B6Rh8Sr3 in Fmmm, No. 69 by r2SCAN meta-GGA → net magnetic moment μ 0.00 μB/atom
Ga2SrTe4 in Cccm, No. 66 by HSEsol → calculated minimum vertical gap between the valence and conduction bands 1.19 eV, calculated Eg (with SOC) 0.81 eV, volumetric mass density 5.44 g cm⁻³, E_compound − E_competing phases -32 meV atom⁻¹; vs measured: Ga2SrTe4 (I4/mcm): band gap 0.93 eV (powder, 295 K, diffuse reflectance)